Simulation summary

trigonal TlGa3Al2As6 (space group P3m1) (lattice parameters set to TlGa3Al2P6 values) was studied in HSE06 hybrid DFT, where its calculated energy band gap equals 0.91 eV. Within HSE06 hybrid DFT, rhombohedral ordered Mg0.8Zn0.2O (space group R-3m) is found to have a calculated energy band gap of 5.30 eV. Within HSE06 hybrid DFT, tetragonal Cr5FeIr2N2 (space group I4/mmm) is found to have a calculated energy band gap of 0.00 eV. Within r²SCAN+D3(BJ), Ga2AlB2As5 (space group Cm) is found to have a calculated energy band gap of 0.76 eV. trigonal CaMg2As2O8 (space group P-3) was studied in HSE06 hybrid DFT, where its calculated energy band gap equals 5.64 eV. Within DFT-LDA, rhombohedral ordered SnSe0.5S1.5 (space group R-3m) (under biaxial strain of -1.2% in the (0001) plane) is found to have a calculated energy band gap of 0.64 eV. Within HSE06 hybrid DFT, SrRuO3 (space group I4/mcm) (-2% uniaxial strain along [001]) is found to have a calculated energy band gap of 0.00 eV. In the lab, unstrained SrRuO3 (Pnma) shows a band gap of 0 eV (a metal, no gap). Within HSE06 hybrid DFT, tetragonal TaV2N3 (space group P4/mmm) (lattice parameters set to TaNb2N3 values) is found to have a calculated energy band gap of 0.00 eV. orthorhombic ordered ZnBr1.75Cl0.25 (space group Fmm2) was studied in HSE06+D3(BJ), where its calculated energy band gap equals 4.31 eV. tetragonal Bi2VSbO8 (space group I-4) was studied in DFT (PBEsol), where its calculated energy band gap equals 2.31 eV. trigonal Sn3Pb3Si2 (space group P3m1) (biaxially strained by +1% in the (0001) plane, cell otherwise fixed) was studied in HSE06 hybrid DFT, where its calculated energy band gap equals 0.00 eV. Within WC, InGaAlSbP4 (space group Pm) is found to have a calculated energy band gap of 0.00 eV. Within mBJ, chalcopyrite CuBSe2 (space group I-42d) (+1.5% uniaxial strain along [110]) is found to have a calculated energy band gap of 1.92 eV. tetragonal Cs3Ag2Cl (space group P4/mmm) was studied in SCAN0, where its calculated energy band gap equals 1.23 eV. Within evGW@r²SCAN, monoclinic ScAlPAs (space group Cm) is found to have a calculated energy band gap of 2.41 eV. Within GLLB-SC, MgZnSeTe (space group R3m) (+0.8% biaxial strain in the (0001) plane) is found to have a calculated energy band gap of 2.77 eV.